Simulation summary

With HSE, we obtain for alpha-Li2O a computed largest gap near E_F of 6.662 eV and a computed energy separation between the highest filled and lowest empty states of 6.662 eV. Experiment gives it a band gap of 8.0 eV. Calculations on Ga5AlN6 (Pm) with HSEsol yield a computed largest gap near E_F of 3.290 eV and a computed energy separation between the highest filled and lowest empty states of 3.290 eV. Calculations on the neutral oxygen interstitial in Sc2Se3 (P-31c, no. 163) (simulation box of 40 atoms) with AM05 yield a computed largest gap near E_F of 0.942 eV and a computed energy separation between the highest filled and lowest empty states of 0.942 eV. Experiment gives undoped Sc2Se3 (Fddd) a band gap of 2.13 eV. Calculations on neutral antisite silicon on the zinc sublattice in ZnSiN2 (R3m, no. 160) (simulation box of 28 atoms) with HSE06+D3(BJ) yield a computed largest gap near E_F of 2.316 eV and a computed energy separation between the highest filled and lowest empty states of 2.316 eV.